Computed values

| crystal | symmetry | system | measured | theory | remark | result |
|---|---|---|---|---|---|---|
| ordered CrS1.5Se0.5 | P3m1 | (0001) plane strained biaxially by -0.5% | - | HSE12 | - | calculated minimum vertical band gap 0.962 eV |
| In2Ga5P6Sb | R3m | (0001) plane strained biaxially by +2.25% | - | GW (G0W0@r2SCAN) | - | calculated VBM–CBM gap 0.83 eV |
| Ir2PtMn | Pmmm | - | - | MACE-MPA-0 (machine-learned potential) | - | bulk elastic modulus 246 GPa |
| Ti5Fe3 | Cmmm | - | - | MACE-MPA-0 (machine-learned potential) | - | min. optical phonon freq. at Γ (imag. as negative) 156.6 cm^-1 |
| Hg3SiS2F6 | P-3m1 | - | - | GLLB-SC | - | calculated minimum vertical band gap 5.733 eV |
| Ba3SrPd4Te4 | C2 | (010) plane strained biaxially by +1.5% | - | PBEsol | doubtful: the gap is so narrow that the bands may be crossed or inverted | calculated minimum vertical band gap 0.106 eV |
| ZnTiPt6 | P4/mmm | - | - | r2SCAN | - | calculated VBM–CBM gap 0.00 eV |
| hexagonal ZrO | P-62m | at 5 GPa | ZrO (Fm-3m) at ambient pressure: volume = 12.33 Å³/atom (diffraction) | TPSS | - | average volume per atom 12.6 A^3/atom |
| Sc8ZrC6 | R-3 | under an applied pressure of 1.5 GPa | - | PBEsol | - | electronic DOS in a window of about ±0.4 eV centered on the Fermi energy 0.529 states/eV per atom |
| YTi3N4 | P63/mmc | - | - | GFN1-xTB (tight binding) | - | modulus of rigidity (Hill average) 92.92 GPa; Young's modulus (Voigt–Reuss–Hill average) 233.9 GPa; C11 333.5 GPa; C12 141.8 GPa; C13 76.72 GPa; C33 235.8 GPa |
| InSbS3 | P3m1 | on the lattice of InSbSe3 | - | r2SCAN+D3(BJ) | - | hole effective mass (harmonic mean over directions) 0.793 m_0 |
| C6H6AlIO2 | P-1 | - | - | rVV10 | doubtful | me* 3.17 m_0 |
| TaMoAsP | Imm2 | - | - | LDA | - | electronic DOS in a window of about ±0.2 eV centered on the Fermi energy 0.404 states/eV per atom; mean carrier speed at the Fermi energy 4.554 10⁵ m/s |
| CdGa4As4Se | R3m | +3% uniaxial strain along [11-20] | - | HSE06 | - | average volume per atom 24.3 A^3/atom |
| Ru2O2I3Br | C2 | - | - | r2SCAN+rVV10 | - | average I-site bond length (2 nearest neighbors) 2.707 angstrom |
| Cs2PtTe2 | Immm | - | - | HSE06 | - | calculated minimum vertical band gap 2.352 eV |